When a (100) film of FeCo2Pt (about 7 Å thick, with Ru for the outermost Fe) is calculated with DFT (PBEsol), the work function is 5.01 eV.
When a neutral missing Pt atom (V_Pt) (site 1 of 3) in intermetallic SrPt3 in R-3m, #166 (36-atom supercell, Sr-rich conditions) is calculated with r2SCAN meta-GGA, the defect formation energy is 1.20 eV.
When the (100) AlB2P2As surface in I-4m2, #119 (8.6 Å thick layer) is calculated with DFT (PBEsol), the surface energy is 1.22 J/m2.
When the (111) surface of Co in Fm-3m (6.0 Å film) is calculated with r2SCAN meta-GGA, the work function is 5.08 eV. As measured, Co (fcc, Fm-3m) has a work function of 5 eV.
When the (100) surface of V4WRu in Cmmm (8.4 Å film) is calculated with DFT (PBEsol), the surface energy is 3.15 J/m2.
We ran r²SCAN+rVV10 on the (11-20) intermetallic MgTi5 surface in P-6m2, #187 (5.8 Å thick layer) (remark: doubtful: it includes the strain energy of another functional's geometry) and found that its surface energy is 1.92 J/m2.
When the (101) intermetallic Ti2RuNi2Al5 surface in P4/mmm, #123 (11.4 Å thick layer) is calculated with r2SCAN meta-GGA, the surface energy is 2.37 J/m2.
We ran BEEF-vdW on the (010) Cu2CdGeSSe3 surface in Cm, #8 (4.0 Å thick layer) (remark: doubtful: it includes the strain energy of another functional's geometry) and found that its surface energy is 0.38 J/m2.
We ran HSE06 hybrid DFT on monoclinic Ga2S3 in Cc and found that its lattice constant a is 11.34 Å, its lattice constant b is 6.498 Å, its lattice constant c is 7.075 Å and its β of the conventional cell is 121.2 °. Experiment gives it a = 11.127, b = 6.412, c = 7.038 Å (monoclinic alpha'-Ga2S3, 300 K, powder XRD, on the paper's own axes).
When Ga2Al2P3As in Pm is calculated with r2SCAN meta-GGA, the lattice constant a is 6.759 Å, the lattice constant b is 3.901 Å and the lattice constant c is 6.760 Å.
We ran DFT (PBEsol) on intermetallic Au4Ag3In2 in C2/m, #12 and found that its volume is 17.7 Å³/atom.
We ran HISS on a neutral missing Ru atom (V_Ru) in intermetallic Nb6RuAu in Pm-3, #200 (calculated in a cell of 32 atoms) and found that its density of states within about 0.4 eV of the Fermi level is 0.691 states/eV per atom.